Calculated properties

Within HSE06, Pd3Cu5 (space group Cmmm) is found to have a computed band gap of 0.00 eV. Within HSE06, KAgSiF6 (space group P312) is found to have a computed band gap of 5.37 eV. Within optPBE-vdW, the Ti-Ta-Mo compound TiTa2Mo3 (space group P4/mmm) is found to have a computed band gap of 0.00 eV. gallium arsenide (space group P42/mnm) ((001) in-plane biaxial strain of +1.2%) was studied in GW (G0W0@HSE06), where its computed band gap equals 1.37 eV. In experiments on unstrained GaAs (F-43m), the band gap is 1.42 eV (298 K, direct). Within LDA, 2H-silicon ((10-10) in-plane biaxial strain of -3%) is found to have a computed band gap of 0.00 eV. Measurements on unstrained Si (4-layer polytype, P63/mmc) find a band gap of 1.2 eV (optical transmission). LuAlO3 (space group R3c) was studied in mTASK, where its computed band gap equals 7.85 eV. the Ni-Ag-Cu compound NiAgCu3 (space group R3m) was studied in TASK, where its computed band gap equals 0.00 eV. Within LAK, the barium rhodium gallium arsenide BaRh2GaAs (space group I4mm) ((100) in-plane biaxial strain of -1%) is found to have a computed band gap of 0.00 eV. Within HSEsol, the titanium indium silicide Ti2InSi (space group P4/mmm) is found to have a computed band gap of 0.00 eV. Mg3CdHg2Te6 (space group C2/m) was studied in HSE06, where its computed band gap equals 1.37 eV. TiMnTe4 (space group P-3m1) (at 1.5 GPa) was studied in HSE06, where its computed band gap equals 0.00 eV. Within WC, the titanium tin oxide TiSn2O6 (space group P-31m) is found to have a computed band gap of 2.12 eV.